First-principles data

When Hf3Cr2Al3 [P63/mcm] is calculated with MACE-MPA-0 (machine-learned potential), the formation energy is -0.2 eV/atom.
When tetragonal TaNbCo₆ [P4/mmm] is calculated with PET-OMat-S (machine-learned potential), the formation energy is -0.2 eV/atom.
When cubic RuFe [Pm3̄m] is calculated with PBEsol (remark: doubtful: it includes the strain energy of another functional's geometry), the formation energy is 0.2 eV/atom.
When hexagonal WSSe [P6̄m2] is calculated with r2SCAN (remark: doubtful: it includes the strain energy of another functional's geometry), the formation energy is -0.7 eV/atom.
We ran PBEsol on Hf3Nb3Al6C10 [P-3m1] and found that its formation energy is -0.5 eV/atom.
When PtCu3 (Pm-3m) is measured, the formation enthalpy is -43.2 kJ/mol, or -0.112 eV per atom. When cubic PtCu₃ [Pm3̄m] is calculated with PET-OMat-S (machine-learned potential), the formation energy is -0.1 eV/atom.
When tetragonal SrPdO₂ [P4/mmm] is calculated with PBEsol, the formation energy is -1.7 eV/atom.
When tetragonal Ta₂Cu [P4/mmm] is calculated with SevenNet-l3i5 (machine-learned potential) (remark: doubtful: it relaxed to a cell whose proportions differ from the given one's by over 8%), the formation energy is 0.6 eV/atom.
We ran MS2 on hexagonal LiGa₂ [P6/mmm] and found that its formation energy is -0.2 eV/atom.
When brownmillerite Sr₂In₂O₅ is calculated with r2SCAN, the formation energy is -2.4 eV/atom.
We ran r2SCAN on trigonal Sn₂SSe₃ [P3̄m1] (remark: doubtful: it includes the strain energy of another functional's geometry) and found that its formation energy is -0.1 eV/atom.
When trigonal RbFeW₂O₈ [P3̄m1] is calculated with PBE+U, the formation energy is -2.1 eV/atom.
We ran PBE+D3(BJ) on defect chalcopyrite zinc gallium sulfide [I4̄] and found that its formation energy is -0.8 eV/atom.
When cubic MgPtAgGa [F4̄3m] is calculated with PBEsol, the formation energy is -0.3 eV/atom.
We ran PBE on trigonal Ga₂AlP₂Sb [P3m1] and found that its formation energy is -0.3 eV/atom.
When rhombohedral Hf₃Zr₂N₅ [R3̄m] is calculated with WC (remark: doubtful: it includes the strain energy of another functional's geometry), the formation energy is -2.2 eV/atom.
When monoclinic Ta₂Nb₃C₅ [C2/m] is calculated with TPSS (remark: doubtful: it includes the strain energy of another functional's geometry), the formation energy is -0.7 eV/atom.
We ran r2SCAN+rVV10 on cubic HfCoSi [F4̄3m] (remark: doubtful: it includes the strain energy of another functional's geometry) and found that its formation energy is -0.5 eV/atom.
When trigonal WNbS₃Se [P3m1] is calculated with PBE+D3(BJ), the formation energy is -1.0 eV/atom.
We ran PBE on orthorhombic Ba₂FeSnO₆ [Cmmm] and found that its formation energy is -2.1 eV/atom.
When monoclinic Pt₂Ni₂GeSi₃ [Pm] is calculated with PBE, the formation energy is -0.5 eV/atom.
Experimentally, LuGa3 (Pm-3m) has a formation enthalpy of -209 kJ/mol (high-temperature direct synthesis calorimetry). We ran SCAN on L12 LuGa₃ and found that its formation energy is -0.6 eV/atom.
When cubic Na₄Zn₄AsP₃ [P4̄3m] is calculated with SevenNet-0 (machine-learned potential), the formation energy is -0.3 eV/atom.
When trigonal Sn₆O [P3̄1m] is calculated with LDA (remark: doubtful: it includes the strain energy of another functional's geometry), the formation energy is -0.2 eV/atom.
We ran LDA on tetragonal Cs₂HgF₄ [I4/mmm] and found that its formation energy is -2.4 eV/atom.
When CdTiO3 (R-3) is measured, the formation enthalpy is -1186.6 kJ/mol (hexagonal, 298 K). We ran LDA on ilmenite CdTiO3 [R-3] (remark: doubtful: it includes the strain energy of another functional's geometry) and found that its formation energy is -2.6 eV/atom.
When MoC (phase not stated) is measured, the formation enthalpy is -28.5 kJ/mol (298.15 K). We ran vdW-DF on hexagonal molybdenum monocarbide [P6₃/mmc] (remark: doubtful: it includes the strain energy of another functional's geometry) and found that its formation energy is -0.1 eV/atom.
We ran LDA on hexagonal B₂NP [P6̄m2] and found that its formation energy is 0.1 eV/atom.
When cubic ScZrCo₄ [F4̄3m] is calculated with PBEsol, the formation energy is -0.4 eV/atom.
When Hf3ZrCN3 [Pm] is calculated with rev-vdW-DF2 (remark: doubtful: it includes the strain energy of another functional's geometry), the formation energy is -1.7 eV/atom.
We ran PBEsol on hexagonal TaWS₂Se₂ [P6̄m2] (remark: doubtful: it includes the strain energy of another functional's geometry) and found that its formation energy is -0.8 eV/atom.
In experiments on NbNi3 (Pmmn), the formation enthalpy is -130 kJ/mol (give or take 0.049, by calorimetry). We ran PET-OMat-S (machine-learned potential) on orthorhombic NbNi₃ [Pmmn] and found that its formation energy is -0.3 eV/atom.